First-principles data

orthorhombic GdScS3 (Pnma, No. 62) | r2SCAN0 | computed electronic band gap 3.77 eV [experimental value: band gap = 2.1 eV (optical band gap)]
pyrochlore Y2Ti2O7, on the r2SCAN structure | PBEsol with ACBN0's U's | computed electronic band gap 4.04 eV
monoclinic TeCl4 (C2/c, No. 15) | optB86b-vdW | computed electronic band gap 2.90 eV
β-AgI (P6_3mc, No. 186), on the r2SCAN+rVV10 structure | r2SCANh | computed electronic band gap 2.51 eV [experimental value: band gap = 2.8 eV]
monoclinic CsInTe2 (C2/c, No. 15) | GGA-PBEsol | computed electronic band gap 1.44 eV [experimental value: CsInTe2 (I4/mcm): band gap = 2.16 eV]
corundum-type Mg4Ta2O9 (P-3c1) | GGA-PBEsol | computed electronic band gap 4.27 eV
tetragonal Cs2Ag2TiS4 (P4_2/mcm, No. 132), on the r2SCAN+rVV10 structure | evGW0 | computed electronic band gap 3.17 eV [experimental value: band gap = 2.44 eV (optical absorption)]
rhombohedral BiI3 (R-3, No. 148) | HSEsol | computed electronic band gap 3.11 eV [experimental value: band gap = 1.73 eV]
monoclinic K3Ta2AsS11 (Cc, No. 9), on the r2SCAN structure | G₀W₀@HSE06 | computed electronic band gap 3.57 eV [experimental value: optical gap = 2.21 eV (powder, electronic absorption spectroscopy)]
monoclinic Na2CdGe2S6 (Cc, No. 9), on the r2SCAN structure | G₀W₀@r2SCAN | computed electronic band gap 4.07 eV
Dy4GaSbS9 (Aea2) | revPBE (remark: 4f levels left out) | computed electronic band gap 2.28 eV [experimental value: band gap = 2.58 eV (orthorhombic)]
chalcopyrite AgInTe2 | r2SCAN, corrected for spin-orbit coupling | computed electronic band gap 0.36 eV [experimental value: band gap = 0.95 eV (chalcopyrite)]
Cu12Sb4S13 tetrahedrite | PBE0 | computed electronic band gap 0.00 eV
monoclinic CsSbS2 (P2_1/c, No. 14), on the r2SCAN+rVV10 structure | G₀W₀@r2SCAN | computed electronic band gap 3.15 eV
inverse spinel NiFe2O4 (Imma), on the r2SCAN+U structure | G₀W₀@HSE06 | computed electronic band gap 3.32 eV
wurtzite-stannite Cu2CdGeS4 (Pmn21) | r2SCAN+D4 | computed electronic band gap 0.86 eV [experimental value: band gap = 2.05 eV (orthorhombic)]
hexagonal HoMnO3 (P6_3cm, No. 185) | PBE0 (remark: 4f levels left out) | computed electronic band gap 3.42 eV [experimental value: optical gap = 1.35 eV (powder, absorption edge)]
cubic KI (Fm-3m, No. 225) | r2SCAN0 | computed electronic band gap 5.96 eV [experimental value: band gap = 6.34 eV (rock salt, mostly low-temperature values)]
CdSiP2 (I-42d), on the r2SCAN structure | B3LYP | computed electronic band gap 2.58 eV [experimental value: band gap = 2.2 eV]
CsSnI3 (Pnma) | HSE06, corrected for spin-orbit coupling (remark: it relaxed far from the starting structure) | computed electronic band gap 0.86 eV
antifluorite K2Se, on the r2SCAN+rVV10 structure | evGW0 | computed electronic band gap 4.37 eV
delta-Y2S3, on the r2SCAN structure | DD-RSH-CAM with spin-orbit coupling | computed electronic band gap 2.79 eV [experimental value: band gap = 2.58 eV (monoclinic)]
rhombohedral ScCl3 (R-3, No. 148) | HSE | computed electronic band gap 5.51 eV
PtS (P42/mmc), on the r2SCAN structure | HSE | computed electronic band gap 1.66 eV [experimental value: optical gap = 0.8 eV (298 K)]